DFT results

When Ge2SbGaTe5 (P3m1) (+1.5% biaxial strain in the (0001) plane) is calculated with rev-vdW-DF2, the lattice constant a is 4.258 Å, the lattice constant c is 16.41 Å, the density is 6.282 g/cm³, the mean distance to the nearest neighbour is 2.942 Å, the shortest distance from Te to its first shell of neighbours is 2.808 Å and the longest distance from Te to its first shell of neighbours is 3.205 Å. When O8Si3Ti (R3m) is calculated with PBEsol (remark: doubtful), the mean electron mass is 4.48 electron masses. We ran GFN1-xTB (tight binding) on Ge3Si4Sn5 (P3m1) (uniaxial strain ∥ [1-100]: -3%) and found that its volume is 27 Å³ per atom. We ran PET-OMAD-S (machine-learned potential) on ordered Sn0.5Si0.25Ge0.25O2 (Pmmm) and found that its volume is 10 Å³ per atom. When AuNi2Sn (P4/mmm) (+2.4% (001) biaxial strain) is calculated with PBE, the volume is 15 Å³ per atom. We ran HSE06 on a freestanding sheet of Bi2GeTe4 (in-plane εxx = εyy = +2%) (remark: doubtful) and found that its electron affinity is 5.1 eV. When PdNi2 (Immm) is calculated with vdW-DF2, the volume is 14 Å³ per atom. When Cr3Ge2 (P-6m2) is calculated with PBEsol, the elastic constant C33 is 366.2 GPa, the elastic constant C44 is 58.31 GPa, the Poisson's ratio (Hill average) is 0.336, the longitudinal speed of sound in a polycrystal is 6.261 km/s, the transverse speed of sound in a polycrystal is 3.115 km/s and the elastic Debye temperature is 437.3 K. When BAlAsSb (P3m1) is calculated with rSCAN, the theoretical band gap is 0.0 eV. We ran r²SCAN on AlO4TlZn (R3m) and found that its volume is 12 Å³ per atom. When CGePb2 (P-4m2) is calculated with r²SCAN, the volume is 25 Å³ per atom. When ordered W0.5Mo0.5O3 (Cmm2) (uniaxial strain ∥ [001]: -1.5%) is calculated with r²SCAN (remark: doubtful), the hole mass (harmonic mean over directions) is 1.808 m_e. When ordered Ta0.5Nb0.5Al3 (P4/mmm) is calculated with PBE (remark: doubtful: it includes the strain energy of another functional's geometry), the energy of formation is -0.4 eV per atom. When ordered Mg0.25Zn0.75O (Cm) (-2.4% (100) biaxial strain) is calculated with MACE-MPA-0 (machine-learned potential), the volume is 12 Å³ per atom. We ran PBEsol on Mn2Ni4ZnGe (C2/m) and found that its density of states within about 0.2 eV of the Fermi level is 0.484 states/eV per atom, its spin polarisation near the Fermi level is 1.38 % and its largest spin moment on one atom is 3.210 μB. We ran r2SCAN+rVV10 on C2GePb3 (Cm) and found that its theoretical band gap is 0.0 eV. We ran PBE on layered LiTiO2 (R-3m) (-1.6% uniaxial strain along [1-100]) and found that its volume is 9 Å³ per atom. When MnTe (P6_3/mmc) (P = 4 GPa) is calculated with r²SCAN (remark: doubtful), the density of states within about 0.2 eV of the Fermi level is 0.174 states/eV per atom. When CoFe2 (Cmmm) is calculated with PW91, the density of states within about 0.2 eV of the Fermi level is 0.413 states/eV per atom, the spin polarisation near the Fermi level is -8.04 % and the largest spin moment on one atom is 2.671 μB. When 4H-Ge (P63/mmc) (+2.25% biaxial strain in the (10-10) plane) is calculated with MACE-MPA-0 (machine-learned potential), the energy relative to the unstrained cell is 11.17 meV/atom and the mean in-plane stress, positive in tension is 3.246 GPa. We ran rev-vdW-DF2 on Se4SnW (P-6m2) (+2.4% (0001) biaxial strain) and found that its lattice constant a is 3.592 Å, its lattice constant c is 12.66 Å, its density is 7.257 g/cm³, its mean distance to the nearest neighbour is 2.672 Å, its shortest distance from Se to its first shell of neighbours is 2.614 Å and its longest distance from Se to its first shell of neighbours is 2.730 Å. When AlNiS7Y3 (P6_3) (spin-polarized, FM) is calculated with r²SCAN, the net moment is 0.2 μB per atom. When willemite-II N4Si3 (I-43d) is calculated with GFN1-xTB (tight binding), the theoretical band gap is 4.6 eV. Experimentally, N4Si3 (amorphous) has a band gap of 5.0 eV (298 K). We ran PBEsol on CGe2Si2Zr (P3m1) and found that its lattice constant a is 3.142 Å, its lattice constant c is 11.45 Å, its density is 5.169 g/cm³ and its mean distance to the nearest neighbour is 2.209 Å. We ran PBE on ordered Sn0.1Ge0.7Si0.2 (R3m) (+2% equibiaxial strain in (0001), other strain components zero) (remark: doubtful) and found that its density of states within about 0.2 eV of the Fermi level is 0.044 states/eV per atom. When a freestanding sheet of ClPW (in-plane εxx = εyy = +1%) is calculated with HSE06@PBE (remark: doubtful), the electron affinity is 5.1 eV. When AlLuO3 (P6_3/mmc) is calculated with PBEsol (remark: without LO-TO splitting), the top optical phonon is 828 cm⁻¹. We ran LDA on MoNTi (I-4m2) (uniaxial strain ∥ [001]: -1%) and found that its volume is 11 Å³ per atom. When GaP (R-3m) is calculated with MACE-MPA-0 (machine-learned potential), the volume is 21 Å³ per atom. Experimentally, GaP (F-43m) has a volume of 20.24 Å³/atom (diffraction). When Mn6GaAl (Cmmm) is calculated with PBEsol, the density of states within about 0.2 eV of the Fermi level is 0.934 states/eV per atom, the spin polarisation near the Fermi level is -48.14 % and the largest spin moment on one atom is 2.512 μB. When MoSi6W2 (C222) (+0.8% (100) biaxial strain) is calculated with PBE (remark: without LO-TO splitting), the top optical phonon is 401 cm⁻¹. We ran PBEsol on NbO4Y (I-4m2) (uniaxial strain ∥ [110]: +2%, transverse dimensions constant) and found that its theoretical smallest direct gap is 2.276 eV. In experiments on unstrained NbO4Y (C2/c), the band gap is 4.1 eV.